Relaxed structures from a DFT study of interstitial Ni in BaTiO3 (R3m)

They can include metastable forms and reference structures, such as a clean host or a free molecule. Learned potentials proposed many of the starting structures, and made any amorphous part.

A periodic cell (Ba26NiO78Ti26, charge +4, atomic moments summing to 1.8 μB), relaxed in r2SCAN with forces of up to 0.11 eV/Å left:
131
Lattice="-2.8399 11.4772 -4.6628 -8.5196 -1.6396 -9.3255 -5.6797 6.5584 9.3255" pbc="T T T"
Ba -11.365 9.847 -13.942
O -9.901 4.13 -11.57
O -9.942 9.015 -11.546
Ti -11.331 9.823 -10.566
Ba -8.513 8.196 -9.276
O -8.489 3.257 -9.227
O -9.936 5.747 -9.216
O -11.325 8.159 -9.206
O -12.745 10.64 -9.205
O -9.903 10.686 -9.233
O -7.124 10.678 -9.182
O -14.112 13.053 -9.214
Ti -8.501 1.646 -8.248
Ti -11.334 6.549 -8.233
Ti -8.565 11.482 -8.233
Ba -8.5 4.912 -6.981
Ba -11.341 9.82 -6.964
O -8.503 -0.04 -6.894
O -9.91 2.482 -6.9
O -7.04 2.494 -6.895
O -11.324 4.894 -6.877
O -5.638 4.962 -6.903
O -12.801 7.377 -6.867
O -9.918 7.368 -6.872
O -7.118 7.419 -6.871
O -8.604 9.818 -6.861
O -12.749 12.291 -6.87
O -9.961 12.321 -6.905
Ba -6.065 10.06 -6.637
Ti -5.656 3.204 -5.866
Ti -11.27 3.295 -5.921
Ti -8.57 8.149 -5.86
Ti -11.342 13.111 -5.905
Ba -8.509 1.637 -4.658
O -5.676 1.645 -4.585
O -9.913 4.105 -4.562
O -7.118 4.125 -4.565
O -4.217 4.122 -4.557
Ba -11.336 6.55 -4.633
O -8.522 6.53 -4.557
Ba -5.689 6.567 -4.621
O -4.283 9.035 -4.559
Ba -14.149 11.452 -4.631
Ba -8.559 11.494 -4.605
O -15.637 13.952 -4.604
O -9.904 13.953 -4.565
O -12.753 9.008 -4.54
O -9.966 8.999 -4.538
O -7.09 9.029 -4.479
O -11.343 11.435 -4.542
O -5.688 11.471 -4.487
O -12.807 13.945 -4.544
Ti -8.499 4.9 -3.569
Ti -11.357 9.825 -3.562
Ti -2.831 4.845 -3.536
Ti -5.671 9.821 -3.484
Ti -14.136 14.766 -3.523
Ba -11.321 3.251 -2.316
Ba -5.686 3.29 -2.325
Ba -14.175 8.212 -2.302
Ba -8.508 8.169 -2.309
Ba -2.822 8.198 -2.27
O -8.481 13.015 -2.278
Ba -11.324 13.086 -2.311
Ba -5.618 13.096 -2.339
O -4.264 0.928 -2.2
O -8.523 3.247 -2.23
O -2.82 3.303 -2.245
O -12.802 5.68 -2.23
O -9.979 5.731 -2.211
O -7.068 5.755 -2.231
O -4.269 5.76 -2.231
O -11.366 8.125 -2.205
O -5.656 8.17 -2.208
O -9.895 10.632 -2.208
O -7.094 10.621 -2.192
O -12.784 10.666 -2.22
O -4.219 10.654 -2.211
O -14.193 13.093 -2.237
O -12.745 15.552 -2.204
Ti -14.2 11.476 -1.255
Ti -2.832 1.701 -1.207
Ti -5.654 6.543 -1.239
Ti -11.285 6.576 -1.178
Ti -8.488 11.402 -1.242
Ba -8.146 14.543 -0.25
Ba -8.495 4.905 -0.004
Ba -2.815 4.939 0.018
Ba -11.345 9.806 0.009
Ba -5.641 9.812 0.035
O -4.256 2.498 0.082
O -1.392 2.489 0.091
O -11.354 4.861 0.129
O -5.677 4.894 0.098
O -12.798 7.374 0.105
O -9.922 7.356 0.109
O -7.121 7.38 0.124
O -4.219 7.377 0.122
O -8.517 9.795 0.116
O -9.94 12.338 0.121
O -6.997 12.253 0.119
O -12.719 12.362 0.097
O -11.21 14.841 0.238
Ti -5.647 3.283 1.05
Ti -8.47 8.203 1.103
Ti -5.576 13.061 1.107
Ti -11.365 12.956 1.181
Ni -9.925 15.57 1.271
Ba -11.36 6.55 2.342
Ba -8.473 11.459 2.348
O -9.94 14.114 2.33
O -8.679 16.32 2.332
O -4.161 4.123 2.379
Ba -5.637 6.541 2.355
O -9.954 9.036 2.448
O -7.078 9.023 2.44
O -7.161 13.975 2.449
O -7.105 4.1 2.473
O -8.489 6.518 2.479
O -5.659 11.445 2.455
Ti -8.52 4.924 3.399
Ti -5.655 9.83 3.42
Ti -8.386 14.68 3.653
Ba -8.51 8.182 4.703
O -8.544 13.133 4.716
O -4.308 5.728 4.787
O -5.71 8.134 4.768
O -7.127 10.681 4.776
O -7.106 5.571 4.897
Ti -5.545 6.651 5.849
O -7.148 7.392 7.115

A periodic cell (Ba26NiO78Ti26), relaxed in r2SCAN:
131
Lattice="-2.8399 11.4772 -4.6628 -8.5196 -1.6396 -9.3255 -5.6797 6.5584 9.3255" pbc="T T T"
O -9.978 9.034 -11.566
O -9.958 4.086 -11.546
Ti -11.352 9.831 -10.566
Ba -8.551 8.193 -9.301
O -9.914 10.663 -9.255
O -8.538 3.26 -9.231
O -9.98 5.724 -9.213
O -11.359 8.16 -9.225
O -12.791 10.668 -9.226
O -7.116 10.68 -9.247
O -14.213 13.082 -9.237
Ti -8.514 11.467 -8.285
Ti -8.508 1.634 -8.234
Ti -11.372 6.533 -8.222
Ba -8.517 4.897 -6.981
O -8.503 9.748 -6.968
Ba -11.355 9.82 -6.993
Ba -5.656 9.817 -7.002
O -8.508 -0.022 -6.901
O -9.958 2.476 -6.889
O -7.078 2.478 -6.905
O -11.34 4.917 -6.874
O -5.669 4.888 -6.887
O -12.796 7.383 -6.894
O -9.909 7.365 -6.901
O -7.113 7.354 -6.878
O -12.766 12.309 -6.91
O -9.957 12.282 -6.918
Ti -11.353 3.284 -5.899
Ti -5.673 3.269 -5.909
Ti -8.515 8.126 -5.915
Ti -11.331 13.076 -5.885
Ba -8.335 11.301 -4.905
Ba -8.519 1.64 -4.65
O -5.687 1.608 -4.585
O -7.123 4.104 -4.554
O -4.243 4.092 -4.553
O -8.524 6.529 -4.568
Ba -5.674 6.543 -4.639
Ba -11.356 6.562 -4.647
O -12.758 9.009 -4.556
O -9.956 9.029 -4.596
O -7.05 8.996 -4.565
O -4.272 9.013 -4.552
O -11.436 11.429 -4.623
O -5.653 11.422 -4.574
Ba -14.207 11.469 -4.649
O -15.636 13.954 -4.568
O -9.91 4.102 -4.543
O -9.967 13.807 -4.511
O -12.862 13.957 -4.544
Ti -8.51 4.906 -3.559
Ti -2.847 4.907 -3.571
Ti -5.653 9.808 -3.555
Ti -11.328 9.863 -3.592
Ti -14.258 14.768 -3.586
Ni -9.454 12.534 -3.012
O -4.199 0.837 -2.282
Ba -11.348 3.271 -2.318
Ba -5.678 3.26 -2.3
Ba -14.177 8.199 -2.334
Ba -8.514 8.215 -2.328
Ba -2.862 8.183 -2.31
O -9.969 10.734 -2.322
Ba -5.612 13.104 -2.33
O -8.498 3.239 -2.201
O -2.829 3.249 -2.229
O -9.956 5.747 -2.225
O -7.095 5.749 -2.239
O -4.297 5.733 -2.229
O -12.75 5.761 -2.239
O -11.339 8.181 -2.226
O -5.682 8.16 -2.22
O -12.859 10.685 -2.221
O -7.11 10.673 -2.225
O -4.234 10.664 -2.232
O -14.307 13.087 -2.215
Ba -11.708 13.217 -2.171
O -12.791 15.634 -2.22
O -8.193 13.294 -2.013
Ti -2.811 1.651 -1.25
Ti -5.695 6.513 -1.224
Ti -11.342 6.561 -1.247
Ti -14.272 11.426 -1.216
Ti -8.432 11.488 -1.155
Ba -0.005 0.004 -0.003
Ba -8.513 4.883 0.025
Ba -2.864 4.903 0.021
Ba -5.666 9.82 0.016
Ba -11.353 9.858 -0.019
O -4.273 2.456 0.093
O -1.392 2.471 0.094
O -11.389 4.902 0.09
O -5.719 4.879 0.075
O -12.805 7.409 0.095
O -9.915 7.381 0.101
O -7.13 7.388 0.099
O -4.242 7.373 0.113
O -8.54 9.806 0.079
O -12.772 12.306 0.137
O -9.959 12.322 0.106
O -11.385 14.733 0.125
Ba -8.524 14.793 0.071
O -7.053 12.254 0.17
Ti -8.516 8.19 1.087
Ti -11.351 13.105 1.118
Ti -5.654 13.118 1.107
Ti -5.621 3.24 1.174
Ba -11.359 6.561 2.318
Ba -5.683 6.556 2.338
O -4.218 4.199 2.398
O -8.512 6.542 2.427
O -9.963 9.029 2.426
O -7.072 9.04 2.424
Ba -8.511 11.471 2.358
O -9.921 13.948 2.442
O -7.124 13.95 2.445
O -8.522 16.372 2.443
O -7.142 4.102 2.451
O -5.656 11.45 2.453
Ti -8.515 4.939 3.428
Ti -5.664 9.842 3.428
Ti -8.514 14.755 3.437
Ba -8.51 8.202 4.663
O -7.079 5.757 4.767
O -4.279 5.756 4.772
O -5.68 8.168 4.76
O -7.128 10.664 4.768
O -8.526 13.079 4.769
Ti -5.669 6.572 5.756
O -7.103 7.397 7.091

A periodic cell (Ba26NiO78Ti26, charge +1, atomic moments summing to 1 μB), relaxed in r2SCAN with forces of up to 0.12 eV/Å left:
131
Lattice="-2.8399 11.4772 -4.6628 -8.5196 -1.6396 -9.3255 -5.6797 6.5584 9.3255" pbc="T T T"
O -9.925 4.12 -11.574
O -9.962 9.04 -11.57
Ti -11.35 9.828 -10.572
Ba -8.521 8.209 -9.342
O -8.603 3.251 -9.2
O -9.975 5.76 -9.24
O -11.365 8.17 -9.238
O -12.809 10.655 -9.226
O -9.915 10.671 -9.233
O -7.115 10.674 -9.236
O -14.202 13.073 -9.217
Ti -8.562 1.599 -8.215
Ti -11.353 6.558 -8.243
Ti -8.507 11.465 -8.241
Ba -8.551 4.928 -6.962
Ba -11.356 9.828 -6.993
Ba -5.658 9.857 -6.995
O -8.532 -0.029 -6.893
O -9.979 2.447 -6.879
O -11.351 4.884 -6.89
O -12.796 7.387 -6.896
O -9.909 7.393 -6.919
O -7.107 7.413 -6.916
O -8.518 9.811 -6.917
O -12.745 12.294 -6.885
O -9.955 12.298 -6.885
O -7.098 2.47 -6.839
O -5.698 4.901 -6.838
Ti -8.502 8.2 -5.955
Ti -11.366 3.263 -5.903
Ti -5.669 3.26 -5.851
Ti -11.344 13.095 -5.9
Ba -8.52 1.609 -4.65
Ba -11.336 6.548 -4.657
Ba -5.632 6.53 -4.682
Ba -14.183 11.465 -4.66
Ba -8.495 11.46 -4.653
O -9.903 4.078 -4.56
O -8.491 6.46 -4.628
O -9.931 9.017 -4.566
O -7.005 9.044 -4.632
O -4.234 9.04 -4.579
O -5.647 11.454 -4.566
O -12.791 13.948 -4.561
O -9.908 13.946 -4.558
O -15.576 13.953 -4.579
O -5.668 1.609 -4.548
O -7.105 4.067 -4.534
O -4.225 4.1 -4.546
O -12.728 9.019 -4.547
O -11.335 11.441 -4.544
Ti -8.503 4.841 -3.581
Ti -2.81 4.907 -3.577
Ti -11.323 9.812 -3.573
Ti -5.603 9.842 -3.595
Ti -14.183 14.745 -3.584
Ba -8.202 8.011 -2.594
Ba -11.346 3.264 -2.329
Ba -5.656 3.253 -2.309
Ba -14.172 8.203 -2.307
O -5.608 8.152 -2.253
Ba -2.828 8.199 -2.339
O -14.211 13.111 -2.252
Ba -11.353 13.098 -2.315
Ba -5.681 13.101 -2.318
O -4.221 0.819 -2.226
O -8.513 3.243 -2.23
O -2.816 3.245 -2.226
O -7.009 5.708 -2.232
O -4.242 5.731 -2.223
O -12.717 5.779 -2.233
O -9.934 5.759 -2.24
O -11.31 8.214 -2.191
O -9.928 10.622 -2.189
O -12.829 10.691 -2.198
O -7.127 10.654 -2.237
O -4.232 10.665 -2.246
O -8.528 13.066 -2.23
O -12.745 15.596 -2.243
Ti -14.236 11.501 -1.262
Ti -2.817 1.629 -1.247
Ti -11.318 6.518 -1.228
Ti -5.602 6.504 -1.227
Ti -8.479 11.462 -1.226
Ni -9.848 8.978 -1.008
Ba -14.169 4.925 -0.005
Ba -8.492 4.911 -0.001
Ba -2.827 4.903 0.019
Ba -5.67 9.815 -0.007
Ba -8.51 14.754 0.004
O -1.413 2.449 0.107
O -4.283 2.462 0.109
O -11.344 4.908 0.08
O -5.661 4.896 0.098
O -12.825 7.414 0.123
O -9.925 7.358 0.123
O -7.129 7.399 0.094
O -4.237 7.378 0.099
O -8.491 9.845 0.132
O -9.996 12.323 0.119
O -7.085 12.296 0.092
O -12.797 12.388 0.116
O -11.347 14.767 0.089
Ba -11.697 10.031 0.268
Ti -5.671 3.259 1.092
Ti -8.472 8.166 1.129
Ti -5.678 13.101 1.089
Ti -11.352 13.178 1.095
Ba -5.661 6.547 2.342
Ba -11.361 6.569 2.338
Ba -8.533 11.473 2.344
O -7.119 4.113 2.427
O -4.241 4.097 2.438
O -8.508 6.55 2.418
O -9.975 9.034 2.442
O -7.077 9.016 2.426
O -5.676 11.437 2.435
O -7.113 13.937 2.426
O -9.914 13.966 2.423
O -8.494 16.371 2.423
Ti -8.512 4.913 3.409
Ti -5.669 9.825 3.421
Ti -8.496 14.758 3.409
Ba -8.507 8.195 4.677
O -4.266 5.75 4.765
O -7.057 5.762 4.752
O -5.661 8.174 4.762
O -7.102 10.659 4.763
O -8.51 13.08 4.755
Ti -5.669 6.557 5.74
O -7.098 7.389 7.091

A periodic cell (Ba26NiO78Ti26, charge +3, atomic moments summing to 0.9 μB), relaxed in r2SCAN with forces of up to 0.13 eV/Å left:
131
Lattice="-2.8399 11.4772 -4.6628 -8.5196 -1.6396 -9.3255 -5.6797 6.5584 9.3255" pbc="T T T"
O -9.933 3.977 -11.456
O -9.966 9.034 -11.544
Ti -11.35 9.751 -10.525
O -8.673 3.195 -9.331
Ba -8.499 8.196 -9.3
O -9.995 5.764 -9.187
O -11.343 8.225 -9.236
O -12.789 10.677 -9.229
O -9.897 10.687 -9.233
O -7.104 10.664 -9.208
O -14.182 13.086 -9.198
Ti -11.345 6.605 -8.196
Ti -8.514 11.472 -8.244
Ti -8.398 1.527 -8.051
Ba -8.528 4.911 -6.963
Ba -5.667 9.799 -6.981
Ba -11.337 9.853 -6.976
O -8.536 0.01 -6.944
O -9.971 2.487 -6.867
O -7.114 2.469 -6.938
O -5.673 4.86 -6.865
O -12.78 7.416 -6.904
O -9.912 7.412 -6.893
O -7.116 7.368 -6.888
O -8.486 9.813 -6.892
O -12.735 12.293 -6.875
O -9.93 12.303 -6.884
O -11.373 4.918 -6.822
Ti -5.632 3.273 -5.866
Ti -8.499 8.198 -5.912
Ti -11.327 13.107 -5.903
Ti -11.339 3.256 -5.82
Ba -11.298 6.532 -4.669
Ba -5.669 6.536 -4.651
Ba -8.485 11.471 -4.652
Ba -16.987 16.371 -4.651
Ba -8.507 1.636 -4.616
O -5.673 1.614 -4.566
O -7.1 4.093 -4.553
O -8.5 6.516 -4.563
O -12.675 9.041 -4.612
O -9.905 9.039 -4.564
O -7.038 9.046 -4.564
Ba -14.153 11.454 -4.646
O -5.632 11.516 -4.574
O -15.593 13.936 -4.551
O -9.902 4.1 -4.534
O -4.209 4.074 -4.523
O -4.27 9.03 -4.543
O -11.317 11.451 -4.549
O -12.8 13.931 -4.539
O -9.926 13.926 -4.543
Ti -8.49 4.902 -3.57
Ti -2.799 4.919 -3.592
Ti -11.267 9.857 -3.587
Ti -14.173 14.743 -3.574
Ti -5.651 9.746 -3.528
Ba -13.826 7.986 -2.586
Ba -11.324 3.252 -2.299
Ba -5.658 3.274 -2.285
Ba -8.507 8.191 -2.326
O -5.677 8.208 -2.254
Ba -2.824 8.163 -2.283
Ba -11.336 13.109 -2.304
Ba -5.683 13.136 -2.3
O -4.184 0.891 -2.229
O -8.481 3.239 -2.214
O -12.675 5.697 -2.212
O -9.904 5.72 -2.207
O -7.07 5.766 -2.238
O -4.302 5.762 -2.181
O -11.269 8.13 -2.22
O -12.797 10.648 -2.214
O -9.905 10.662 -2.232
O -7.113 10.684 -2.232
O -4.217 10.678 -2.226
O -14.222 13.045 -2.23
O -8.526 13.089 -2.224
O -12.757 15.562 -2.207
O -2.671 3.366 -2.087
Ti -11.256 6.503 -1.218
Ti -5.717 6.545 -1.236
Ti -14.077 11.531 -1.188
Ti -8.494 11.456 -1.238
Ti -2.8 1.478 -1.146
Ni -1.392 4.087 -1.059
O -1.41 2.582 0.039
Ba -8.499 4.895 0.032
Ba -11.326 9.806 0.015
Ba -5.679 9.842 0.01
Ba -8.507 14.724 0.02
O -4.302 2.506 0.13
O -11.335 4.881 0.123
O -5.764 4.907 0.13
O -12.809 7.405 0.118
O -9.904 7.368 0.123
O -7.124 7.403 0.093
O -4.266 7.48 0.136
O -8.522 9.807 0.1
O -12.799 12.232 0.1
O -9.979 12.287 0.12
O -7.07 12.309 0.101
O -11.368 14.679 0.128
Ba -3.211 5.131 0.346
Ti -5.722 3.222 1.13
Ti -8.495 8.19 1.091
Ti -11.31 13.114 1.136
Ti -5.654 13.1 1.091
Ba -8.501 11.462 2.332
Ba -11.313 6.527 2.363
Ba -5.715 6.571 2.39
O -9.967 9.022 2.45
O -7.067 9.03 2.422
O -5.677 11.45 2.426
O -9.916 13.914 2.445
O -8.517 16.349 2.446
O -7.134 4.083 2.46
O -4.256 4.116 2.511
O -8.505 6.516 2.453
O -7.119 13.934 2.456
Ti -8.515 4.903 3.433
Ti -5.653 9.84 3.382
Ti -8.477 14.751 3.43
O -5.645 8.094 4.715
Ba -8.487 8.169 4.683
O -7.059 5.705 4.782
O -4.258 5.704 4.807
O -7.094 10.645 4.783
O -8.481 13.073 4.808
Ti -5.652 6.48 5.753
O -7.092 7.401 7.098

A periodic cell (Ba12NiO36Ti12), relaxed in r2SCAN with forces of up to 0.32 eV/Å left:
61
Lattice="-5.6797 6.5584 -4.6628 2.8399 8.198 4.6628 5.6797 6.5584 -4.6628" pbc="T T T"
O -2.818 9.804 -6.915
O 2.853 9.83 -6.872
Ba 0.007 9.86 -6.943
O -1.397 12.306 -6.874
O 1.391 12.301 -6.893
O -0.004 14.717 -6.886
O 1.464 17.224 -6.927
Ti -0.015 13.118 -5.855
O -2.858 6.504 -4.593
Ba 5.646 6.55 -4.646
Ba -0.004 6.564 -4.582
O 2.841 6.575 -4.551
O -1.405 9.028 -4.573
Ba 2.813 11.479 -4.634
O -1.421 13.948 -4.565
Ba -0.012 16.388 -4.64
O 1.396 9.034 -4.542
O 4.276 9.041 -4.543
O -0.011 11.449 -4.541
O 4.376 13.702 -4.513
O 1.422 13.925 -4.515
O 2.656 16.608 -4.505
Ti -0.031 9.825 -3.539
Ti 5.62 9.883 -3.55
Ti 2.698 14.662 -3.302
Ba -3.011 8.111 -2.554
Ba 0.022 3.302 -2.291
Ba 2.833 8.19 -2.288
O 4.295 10.69 -2.266
Ba -0.019 13.071 -2.268
Ba 5.717 13.126 -2.289
O -2.819 13.161 -2.275
O -1.385 15.588 -2.258
O 1.421 5.748 -2.246
O -1.402 5.769 -2.247
O -0.005 8.218 -2.218
O -1.415 10.653 -2.23
O 1.501 10.701 -2.213
O 2.855 13.125 -2.196
O 1.405 15.564 -2.209
O 4.276 15.595 -2.201
Ti -0.047 6.595 -1.2
Ti -2.846 11.389 -1.163
Ti 2.894 11.425 -1.167
Ti -0.068 16.427 -1.231
Ti 5.654 16.391 -1.193
Ni -1.844 8.792 -0.427
O 1.402 2.451 0.015
Ba 2.824 4.926 0.018
O 0.042 4.854 0.079
O 1.488 7.434 0.101
O 2.92 9.899 0.06
Ba 0.291 9.964 0.135
O -1.374 12.299 0.103
O 1.433 12.343 0.12
O 4.303 12.336 0.083
O 7.072 12.385 0.081
Ti -0.01 13.117 1.118
Ti 5.672 13.142 1.125
Ti 2.876 8.094 1.181
O 1.414 9.057 2.448

A periodic cell (Ba12NiO36Ti12), relaxed in r2SCAN with forces of up to 0.27 eV/Å left:
61
Lattice="-5.6797 6.5584 -4.6628 2.8399 8.198 4.6628 5.6797 6.5584 -4.6628" pbc="T T T"
Ba -0.024 13.088 -9.303
Ba 0.053 9.82 -6.936
O 1.386 12.342 -6.918
O -0.01 14.751 -6.912
O 1.429 17.223 -6.934
O -2.833 9.801 -6.839
O -1.39 12.331 -6.833
Ti -2.857 8.091 -5.752
Ti 0.109 13.19 -5.813
Ba 2.823 11.467 -4.672
O -2.84 6.579 -4.623
O 2.836 6.762 -4.612
O -4.275 8.992 -4.58
O -1.41 9.001 -4.608
O 1.399 9.065 -4.645
O 4.287 9.05 -4.626
O -0.005 11.478 -4.59
O 1.417 13.949 -4.612
O -1.418 13.969 -4.565
O 2.863 16.322 -4.598
O 1.605 18.743 -4.564
Ba -2.821 11.466 -4.493
Ti 5.667 9.822 -3.568
Ti 0.019 9.878 -3.544
Ti 2.812 14.834 -3.483
Ti 2.864 4.906 -2.904
Ba 5.689 13.121 -2.692
O -2.834 3.333 -2.324
O -1.384 5.75 -2.31
O 0.019 8.148 -2.304
Ba -2.84 8.219 -2.322
Ba 2.846 8.25 -2.311
O -1.407 10.632 -2.287
O 1.399 10.624 -2.31
O 4.246 10.666 -2.314
O -2.845 13.089 -2.26
Ba 0.001 13.102 -2.314
O 2.843 13.088 -2.324
O 1.428 15.565 -2.29
O 4.264 15.555 -2.323
O 1.398 5.744 -2.213
O -1.394 15.588 -2.246
Ti -0.104 6.614 -1.254
Ti 2.871 11.509 -1.252
Ti -2.872 11.504 -1.189
Ti 5.696 16.344 -1.183
Ni 5.66 13.092 -0.266
O 0.007 4.856 0.023
O -1.424 7.359 -0.033
O 1.468 7.393 0.025
Ba 0.005 9.846 -0.022
Ba 5.663 9.885 0.026
O 4.046 12.185 0.041
O 1.356 12.317 0.026
Ba 2.864 14.743 -0.003
O 2.816 9.785 0.052
O -1.377 12.309 0.053
Ti 2.864 8.223 1.08
Ti 0.005 13.011 1.122
Ba 2.819 11.43 2.343
O 1.394 9.031 2.378

A periodic cell (Ba12NiO36Ti12, charge +2), relaxed in r2SCAN:
61
Lattice="-5.6797 6.5584 -4.6628 2.8399 8.198 4.6628 5.6797 6.5584 -4.6628" pbc="T T T"
Ba 0.02 13.079 -9.297
O 2.838 9.774 -6.917
O -1.387 12.335 -6.912
O 1.409 12.276 -6.934
O -2.866 9.807 -6.846
O 0.082 14.813 -6.831
O 1.406 17.101 -6.817
Ti 0.049 12.964 -5.852
Ni 1.433 15.551 -5.755
Ba 2.875 11.447 -4.666
O 1.409 14.023 -4.674
O 2.819 6.559 -4.57
O -1.332 9.022 -4.612
O 1.429 9.034 -4.601
O 4.3 8.995 -4.561
Ba -2.79 11.418 -4.629
O 0.038 11.507 -4.619
O 4.224 13.925 -4.585
O 2.737 16.321 -4.648
O -4.265 8.999 -4.535
Ti 5.723 9.764 -3.557
Ti 0.089 9.735 -3.534
Ti 2.932 14.677 -3.467
Ba -2.498 7.962 -2.555
Ba -0.01 13.125 -2.351
Ba -0.028 3.257 -2.297
O 0.087 8.185 -2.293
Ba 2.883 8.18 -2.286
O -1.455 10.655 -2.254
O 1.414 10.674 -2.282
Ba 5.68 13.048 -2.275
O 2.786 13.114 -2.307
O 1.357 15.578 -2.253
O 4.233 15.554 -2.297
Ba 2.815 17.984 -2.328
O -1.331 5.665 -2.245
O 1.436 5.742 -2.199
O 4.179 10.687 -2.208
O -2.888 13.042 -2.236
O -1.449 15.568 -2.192
Ti 0.086 6.438 -1.165
Ti 2.779 11.432 -1.24
Ti -2.754 11.463 -1.208
Ti 0.011 16.361 -1.228
Ti 5.717 16.371 -1.216
Ba -0.008 9.773 -0.004
Ba 2.866 14.707 -0.005
O 0.041 4.882 0.111
O 1.399 7.343 0.106
O 4.176 7.405 0.125
O 2.727 9.81 0.092
O -1.435 12.222 0.073
O 1.366 12.265 0.058
O 7.03 12.316 0.122
O 4.224 12.374 0.115
O 0.005 14.635 0.054
Ba 5.313 10.024 0.281
Ti 2.792 8.127 1.117
Ti 0.013 13.02 1.083
Ti 5.697 13.157 1.107
O 1.358 8.99 2.444

A periodic cell (Ba12NiO36Ti12, charge +4, net moment 2 μB), relaxed in HSE06:
61
Lattice="-5.6797 6.5584 -4.6628 2.8399 8.198 4.6628 5.6797 6.5584 -4.6628" pbc="T T T"
O 2.692 9.804 -6.881
O -1.464 12.226 -6.889
O 1.337 12.266 -6.906
O -0.009 14.613 -6.886
Ti 0.043 13.037 -5.919
Ti -2.713 8.086 -5.69
Ba 0.355 16.16 -4.901
Ba 5.641 6.598 -4.664
Ba -0.006 6.492 -4.599
O -2.926 6.552 -4.618
O -1.473 9.001 -4.608
O -0.024 11.401 -4.552
Ba 2.795 11.474 -4.627
O 1.492 13.875 -4.555
O 2.904 16.331 -4.564
O 2.764 6.483 -4.544
O 1.327 9.002 -4.528
O 4.238 9.035 -4.477
O 4.263 13.942 -4.501
Ti 0.045 9.831 -3.576
Ti 5.664 9.813 -3.572
Ti 2.938 14.697 -3.574
Ti 2.964 5.002 -3.497
Ba -2.819 8.156 -2.323
Ba 2.846 8.182 -2.305
Ba 0.035 13.092 -2.349
Ba 5.694 13.058 -2.294
Ba 2.822 17.975 -2.335
O -1.457 5.846 -2.177
O 1.325 5.754 -2.191
O -0.034 8.194 -2.216
O 1.442 10.638 -2.209
O -4.164 10.679 -2.228
O -1.442 10.693 -2.228
O -2.821 13.139 -2.241
O 2.863 13.061 -2.172
O 4.221 15.543 -2.197
O 1.307 15.596 -2.199
O 4.223 10.646 -2.124
Ba -0.46 3.516 -1.995
Ti -0.012 6.624 -1.265
Ti -2.764 11.417 -1.267
Ti 2.823 11.456 -1.291
Ti 5.589 16.328 -1.254
Ba 2.782 4.864 0.009
Ba 0.013 9.827 0.033
O 1.337 2.469 0.108
O 1.446 7.433 0.114
O 4.198 7.397 0.129
O -1.446 12.321 0.082
O 6.993 12.308 0.139
O -0.039 4.866 0.196
O 1.309 12.327 0.161
O 2.966 9.924 0.278
O 4.217 12.094 0.286
Ti 2.825 7.992 1.147
Ti -0.104 13.045 1.065
Ni 4.233 10.635 1.295
O 4.219 9.192 2.32
O 5.47 11.362 2.328
O 1.305 9.064 2.484

A periodic cell (Ba12NiO36Ti12, charge +3, net moment 1 μB), relaxed in HSE06 with forces of up to 0.17 eV/Å left:
61
Lattice="-5.6797 6.5584 -4.6628 2.8399 8.198 4.6628 5.6797 6.5584 -4.6628" pbc="T T T"
O -2.741 9.786 -6.941
O 1.322 12.346 -6.866
O 3.01 9.93 -6.766
Ti -0.073 13.047 -5.955
O 4.268 9.137 -4.683
Ba -2.837 11.428 -4.709
Ba 0.051 16.368 -4.714
O -2.775 6.509 -4.556
O 2.906 6.588 -4.623
O -1.431 9.001 -4.575
O -0.117 11.479 -4.594
O 2.831 16.415 -4.584
O 1.435 18.903 -4.602
O 1.321 9.087 -4.543
O 4.187 13.99 -4.542
O 1.412 14.058 -4.54
Ba 2.427 11.727 -4.385
Ti -0.048 9.774 -3.611
Ti 2.868 14.837 -3.623
Ti 5.819 9.709 -3.46
Ba 2.838 8.259 -2.391
Ba 5.654 13.068 -2.387
O 1.382 5.769 -2.26
O 4.262 5.773 -2.294
Ba -2.815 8.118 -2.304
O -0.042 8.14 -2.266
O 5.627 8.211 -2.332
O 4.197 10.691 -2.253
O 7.078 10.651 -2.328
O -2.829 13.048 -2.267
Ba -0.015 13.133 -2.332
O -1.325 15.525 -2.28
Ba 2.914 18.04 -2.336
O -1.484 10.653 -2.237
O 1.414 10.693 -2.21
O 2.828 13.086 -2.189
O 1.454 15.603 -2.204
O 4.337 15.663 -2.246
O -1.429 5.614 -2.139
Ti 0.14 6.604 -1.257
Ti -2.776 11.471 -1.285
Ti 2.854 11.467 -1.29
Ti 0.132 16.357 -1.27
Ti 5.76 16.222 -1.233
Ni -1.401 4.087 -1.087
O -0.161 4.822 -0.058
Ba -2.754 14.741 -0.054
O 1.405 7.305 0.045
O 4.202 7.365 0.04
Ba 0.039 9.821 -0.018
Ba 2.906 14.714 -0.01
O 1.38 2.473 0.088
O 2.856 9.712 0.058
O -1.346 12.292 0.089
O 1.431 12.29 0.132
O 4.388 12.329 0.057
Ti 2.902 8.13 1.029
Ti 0.075 13.102 1.017
Ti 5.79 13.08 1.022
Ba 3.234 11.251 2.048
O 1.405 9.019 2.392
